Formula & Space group & Case & Functional & Result & measured \\
\hline
zinc-blende InN & - & -1.2% uniaxial strain along [111] & DFT-r2SCAN & cell length a 4.995 Å; density 6.869 g/cm³; average nearest-neighbour interatomic distance 2.158 Å; shortest center-to-vertex distance in the In coordination polyhedron 2.158 Å; first-shell In bond distance (max.) 2.164 Å; mean lateral strain ε_lat 0.305 % & unstrained InN (3C, F-43m): a = 4.98 Å (298 K); unstrained InN (cubic, F-43m): density 6.97 g/cm³ (X-ray) \\
CdHg₃Zn₄S₈ & P3m1, #156 & - & DFT-r2SCAN & cell length a 3.972 Å; lattice constant c 26.43 Å; density 5.668 g/cm³; average nearest-neighbour interatomic distance 2.403 Å & - \\
Ga₆Se₅S & P3m1, #156 & +1.6% uniaxial strain along [1-100] & r2SCAN+D3(BJ) & cell length a 3.769 Å; lattice constant c 23.86 Å; density 4.830 g/cm³; average nearest-neighbour interatomic distance 2.430 Å; shortest center-to-vertex distance in the Ga coordination polyhedron 2.374 Å; first-shell Ga bond distance (max.) 2.463 Å & - \\
NbRuSb half-Heusler & - & - & DFT-r2SCAN & cell length a 6.162 Å; density 8.965 g/cm³; average nearest-neighbour interatomic distance 2.668 Å & a = 6.137 Å (experimental value quoted from Evers et al.) \\